LDA run on GeSSe, sheet, at the lattice parameters of PtSSe finished: computed VBM–CBM gap = 0.22 eV
PBE run on rhombohedral CsNdTe2 in R-3m, No. 166 finished: computed VBM–CBM gap = 0.00 eV
optB88-vdW run on tetragonal Sr2TiRuO6 in I4/m, No. 87, -3.6% biaxial strain parallel to (100) finished: computed VBM–CBM gap = 0.00 eV
r2SCAN run on Rb2TeCl3I3 in R3m finished: computed VBM–CBM gap = 2.03 eV
rev-vdW-DF2+U run on tetragonal BaPbSn2O6 in I4mm, No. 107 finished: computed VBM–CBM gap = 1.09 eV
RPBE run on Ti2PtAu in P4/mmm, on the lattice of Ti2PtCu finished: computed VBM–CBM gap = 0.00 eV
r2SCAN run on TaCuCoAl in P4mm finished: computed VBM–CBM gap = 0.00 eV
PBEsol0 run on Cd5Se4Te in I-4m2 finished: computed VBM–CBM gap = 1.77 eV [measured: CdSe0.8Te0.2 (alloy, P63mc): band gap = 1.56 eV (film, optical absorption)]
PW91 run on orthorhombic YTiCoNi in Pmc2_1, No. 26, at the lattice parameters of YScCoNi finished: computed VBM–CBM gap = 0.00 eV
r2SCAN run on cubic HgZn2Sn in F-43m, No. 216 finished: computed VBM–CBM gap = 0.00 eV
GW (G₀W₀@PBE) run on gallium nitride, -1.5% biaxial strain parallel to (0001) finished: computed VBM–CBM gap = 3.01 eV [measured: unstrained GaN (2H, P63mc): band gap = 3.39 eV (direct)]
PBE0 run on orthorhombic titanium orthosilicate in Cmmm, No. 65, +0.5% biaxial strain parallel to (010) finished: computed VBM–CBM gap = 3.42 eV
r2SCAN run on BaZrO2Se in P4/mmm, at 5 GPa finished: computed VBM–CBM gap = 2.08 eV
HSE06@PBE run on tetragonal Zr3GeO8 in I-42m, No. 121 finished: computed VBM–CBM gap = 6.05 eV
PBE run on orthorhombic BST50 in Imm2, No. 44, +3.6% biaxial strain parallel to (010) finished: computed VBM–CBM gap = 2.57 eV [measured: Ba0.5Sr0.5TiO3 (alloy, Pm-3m): optical gap = 3.96 eV (film)]
PBEsol run on hexagonal KCo2Mg9 in P6/mmm, No. 191, at the lattice parameters of KCo2In9 finished: computed VBM–CBM gap = 0.00 eV